First-principles data

compound & space group & system & observed & functional & remark & result \\
\hline
Fe$_{3}$PtNi$_{2}$ & - & (110)-cut slab, thickness ≈ 7 Å, indices referred to the ordered cell & - & HSE06 & - & workfunction 4.47 eV \\
InSnSb$_{2}$ & R$\bar{3}$m & point defect $\mathrm{Mg_{In}}$, 1-in-7 replacement & - & WC & doubtful: it includes the strain energy of another functional's geometry & substitution energy -0.23 eV \\
YCo$_{3}$Ga$_{2}$ & P6/mmm & point defect $\mathrm{V_{Y}}$[0] (18-fold site), 36 atoms per supercell, pure elements as reference & - & SevenNet-l3i5 (machine-learned potential) & - & E$_{form}$ 3.66 eV \\
MgTi$_{3}$C & Pm$\bar{3}$m & point defect $\mathrm{Ag_{Mg}}$, 1-in-7 replacement & - & LDA & - & density of electronic states g(E) within roughly 0.4 eV on either side of the Fermi level 0.696 states/eV per atom \\
TlNO$_{2}$(10$\bar{1}$0) slab & P3$_{1}$21 & 6.4-Å-thick slab & - & HSE06 & - & theoretical VBM–CBM gap 3.27 eV \\
Pd$_{8}$GaTe$_{2}$(010) slab & P$\bar{1}$ & 12.0-Å-thick slab & - & rev-vdW-DF2 & - & density of electronic states g(E) within roughly 0.2 eV on either side of the Fermi level 0.534 states/eV per atom \\
Ag$_{5}$Al$_{4}$(110) slab & I4/mmm & 12.3-Å-thick slab & - & r2SCAN & doubtful & density of electronic states g(E) within roughly 0.2 eV on either side of the Fermi level 0.267 states/eV per atom \\
Ca$_{2}$AgGa$_{3}$Ge$_{4}$ & C222 & - & - & HISS & - & density of electronic states g(E) within roughly 0.4 eV on either side of the Fermi level 0.218 states/eV per atom \\
CdZn$_{3}$Se$_{3}$Te & R3m & point defect $\mathrm{Zn_{Te}}$[0], periodic cell with 32 atoms & - & EV93 & - & net spin magnetic moment per cell 2.001 μ_B; maximum local spin moment 0.217 μ_B \\
Li$_{2}$TlCl$_{3}$(010) slab & Immm & 10.2-Å-thick slab & - & LDA & doubtful: it includes the strain energy of another functional's geometry & surface energy γ 0.22 J m-2 \\
BaAg$_{2}$VS$_{4}$(010) slab & I222 & 7.0-Å-thick slab & - & HSE06 & doubtful: it includes the strain energy of another functional's geometry & surface energy γ 0.13 J m-2 \\
sphalerite ZnTe & - & point defect $\mathrm{Pt_{Zn}}$, 1-in-16 replacement & undoped ZnTe (F-43m): band gap 2.26 eV & r2SCAN & - & theoretical maximum bandgap in the neighbourhood of the Fermi energy 1.064 eV; theoretical occupied-unoccupied gap 0.000 eV \\
Ca$_{3}$GaN & Pm$\bar{3}$m & point defect $\mathrm{O_{N}}$, 1-in-7 replacement & - & HSE06 & doubtful: it includes the strain energy of another functional's geometry & substitution energy -4.25 eV \\
H$_{3}$InNF$_{3}$ & Aem2 & - & - & SevenNet-l3i5 (machine-learned potential) & - & cell volume per atom 11.8 Å³ per atom \\
ZrSe2 & C2/m & - & - & optB88-vdW & doubtful: it includes the strain energy of another functional's geometry & ΔE$_{f}$ -1.28 eV per atom \\
Pt5PdZn4 & P4/mmm & (101) surface, 11.1 Å film & - & PBEsol & - & workfunction 4.72 eV \\
ScInTiZnN & Pmmm & - & - & BEEF-vdW & - & density of electronic states g(E) within roughly 0.4 eV on either side of the Fermi level 0.713 states/eV per atom; mixing energy relative to Sc$_{2}$TiZnN and In$_{2}$TiZnN in the P4/mmm structure -36.55 meV/atom \\
CdGa$_{2}$HfO$_{6}$(11$\bar{2}$0) slab & P$\bar{3}$m1 & 5.1-Å-thick slab & - & HISS & - & ionisation energy 7.31 eV \\
La$_{4}$Y$_{2}$C$_{3}$Se$_{3}$ & C2/m & - & - & HSE06 & - & cell volume per atom 23.1 Å³ per atom \\
PdRhAg & P2/m & - & - & PBEsol & - & theoretical VBM–CBM gap 0.00 eV \\
Mg$_{2}$FeO$_{4}$ & Fddd & point defect $\mathrm{O_{i}}$[0], 28 atoms per supercell, pure elements as reference & - & PBEsol & doubtful: it relaxed to a cell whose proportions differ from the given one's by over 8% & E$_{form}$ 1.52 eV \\
YCo$_{4}$Sn$_{6}$ & I$\bar{4}$2m & - & - & r2SCAN+rVV10 & doubtful: it includes the strain energy of another functional's geometry & ΔE$_{f}$ -0.18 eV per atom \\
C1 Ga2 Mn2 Y1 & P4/mmm & neutral native yttrium interstitial, 24-atom simulation cell & - & PBEsol & - & density of electronic states g(E) within roughly 0.4 eV on either side of the Fermi level 0.628 states/eV per atom; spin polarization near E$_{F}$ -20.18 %; net spin magnetic moment per cell 4.232 μ_B; maximum local spin moment 0.669 μ_B \\
CaYPd$_{4}$Al$_{2}$(11$\bar{2}$0) slab & P$\bar{6}$m2 & 6.5-Å-thick slab & - & HSE12s & - & theoretical VBM–CBM gap 0.00 eV \\
NiAs-type ScTe & P63/mmc & Hf substituting for Sc, 1 in 24 & - & r2SCAN+SOC & - & density of electronic states g(E) within roughly 0.4 eV on either side of the Fermi level 0.757 states/eV per atom \\
Ba$_{3}$Ge$_{2}$Si$_{2}$ & Immm & point defect $\mathrm{As_{Si}}$, 1-in-10 replacement & - & N12 & doubtful: it includes the strain energy of another functional's geometry & substitution energy -0.24 eV \\
BaVAsO6 & P312 & - & - & PBEsol & - & lowest zone-center optical phonon frequency (negative if imaginary) -87.00 cm^-1 \\
SnGe$_{3}$(11$\bar{2}$0) slab & R3m & d$_{slab}$ = 4.2 Å, hydrogen termination & - & LDA & - & EA 3.31 eV \\
V3S4 & C2/m & - & - & r2SCAN & not the ground state & density of electronic states g(E) within roughly 0.2 eV on either side of the Fermi level 0.257 states/eV per atom; spin polarization near E$_{F}$ 28.64 %; maximum local spin moment 1.879 μ_B \\
Zn2MgCdS3Se & Pm & - & - & WC & doubtful & hole conductivity effective mass (directional harmonic mean) 0.628 m0 \\
Ti2NbB4 & Immm & - & - & LDA & - & density of electronic states g(E) within roughly 0.2 eV on either side of the Fermi level 0.314 states/eV per atom \\
Ga$_{2}$SeS & R3m & two-dimensional crystal, 1 ML & - & rev-vdW-DF2 & - & theoretical VBM–CBM gap 2.14 eV \\